Computed values

Within GLLB-SC, InGa2N3 [P3m1] (+3% (0001) biaxial strain, out-of-plane dimension fixed) is found to have a theoretical band gap of 0.98 eV.
Ga5PAs4 [R3m] ((0001) biaxial strain, ε = +0.5%) was studied in HSE03, where its theoretical band gap equals 1.34 eV. Experiment gives unstrained GaP0.2As0.8 (alloy, F-43m) a band gap of 1.65 eV (300 K, direct, electroreflectance).
CaMgNH [I41md] (+1.5% (100) biaxial strain, out-of-plane dimension fixed) was studied in r2SCAN0, where its theoretical band gap equals 3.64 eV.
LiBiO3 [R-3c] (-3% (0001) biaxial strain, out-of-plane dimension fixed) was studied in HSE06@PBE, where its theoretical band gap equals 2.05 eV. In experiments on unstrained LiBiO3 (Pccn), the band gap is 1.63 eV.
BeBrCl [Pbam] (under uniaxial strain of -1% in the [001] direction) was studied in HSE06@PBE, where its theoretical band gap equals 6.87 eV.
W3MoS5Se3 [Pm] (under 2 GPa) was studied in PBE0@PBE, where its theoretical band gap equals 1.91 eV.
Within GW (G0W0 from PBE), CaMg2Bi2 [P-3m1] ((0001) biaxial strain, ε = +1%) is found to have a theoretical band gap of 0.94 eV.
Within DFT-PBEsol, C [Fd-3m] is found to have a theoretical band gap of 4.02 eV. Experiment gives it a band gap of 5.47 eV (diamond II).
Within GW (G0W0 from PBE), KCaCO3F [P-6m2] is found to have a theoretical band gap of 6.97 eV.
Si2CGe [P3m1] (under uniaxial strain of +0.75% in the [1-100] direction) was studied in DFT-PBEsol, where its theoretical band gap equals 0.00 eV.
α-quartz SiO2 [P3221] (under uniaxial strain of -3.6% in the [0001] direction) was studied in HSE06@PBE, where its theoretical band gap equals 7.57 eV. In the lab, unstrained SiO2 (quartz, P3121) shows a band gap of 9.0 eV (approximate).
Within DFT-PBE, Hf4AuCu [C2/m] ((001) biaxial strain, ε = -3%) is found to have a theoretical band gap of 0.00 eV.
Y3TaO7 [Cmcm] (at 4 GPa) was studied in HSE06@PBE, where its theoretical band gap equals 5.44 eV.
Within DFT-PBEsol, ZnSeO3 [Pbca] is found to have a theoretical band gap of 4.03 eV.
PtPdNi4 [R-3m] was studied in WC, where its theoretical band gap equals 0.00 eV.
Within DFT-PBE, NaAgH2O2 [P21212] (under uniaxial strain of +3% in the [100] direction) is found to have a theoretical band gap of 1.36 eV.
Within HSE06@PBE, HfSiC2 [P3m1] is found to have a theoretical band gap of 1.73 eV.
MgBe2P2 [P-3m1] (under uniaxial strain of -1.6% in the [11-20] direction) was studied in HSE06@PBE, where its theoretical band gap equals 1.12 eV.
W2S3Se [Cm] (-0.5% uniaxial strain along [010]) was studied in HSE06@PBE, where its theoretical band gap equals 1.35 eV.
Na2Zn2CSe [P4mm] (under uniaxial strain of +2.4% in the [001] direction) was studied in mBJ, where its theoretical band gap equals 1.56 eV.
Within rev-vdW-DF2, AuAlS2 [P4/mmm] ((010) biaxial strain, ε = -1%) is found to have a theoretical band gap of 0.00 eV.
LaI3 [P63/m] was studied in DFT-HSE06, where its theoretical band gap equals 3.09 eV. Experiment gives LaI3 (Cmcm) a band gap of 3.3 eV.
Within HSE06@PBE, B6P [R-3m] ((10-10) biaxial strain, ε = -2%) (remark: doubtful: the step to a band edge, which was taken from another method's bands, may not hold here) is found to have a theoretical band gap of 3.37 eV. Experiment gives unstrained B6P (R-3m) a band gap of 3.35 eV.
TaNbO5 [Pmc21] ((001) biaxial strain, ε = -1.5%) was studied in GLLB-SC, where its theoretical band gap equals 5.20 eV.
W2MoSi6 [C222] (+3% shear strain between [001] and [010]) was studied in SCAN (remark: doubtful: the gap is so narrow that the bands may be crossed or inverted), where its theoretical band gap equals 0.11 eV.
tetragonal PbTiO3 [P4mm] (-1.2% biaxial strain in the (001) plane) was studied in DFT-HSE06, where its theoretical band gap equals 2.95 eV.
Within HSE06@PBE, LuYAl2O6 [P-3m1] is found to have a theoretical band gap of 5.32 eV.
Within DFT-HSE06, BaPbSn2O6 [Amm2] ((001) biaxial strain, ε = -0.5%) is found to have a theoretical band gap of 2.82 eV.
GaAl2Sb2As [Imm2] was studied in HSE06@PBE, where its theoretical band gap equals 1.09 eV.
Within DFT-PBE, ZrSiC2 [R3m] is found to have a theoretical band gap of 1.01 eV.
Within GW (G0W0 from PBEsol), rutile SnO2 is found to have a theoretical band gap of 2.43 eV. As measured, it has a band gap of 3.7 eV (n-type).
HfTi2VSi4 [Pmm2] was studied in PW91, where its theoretical band gap equals 0.00 eV.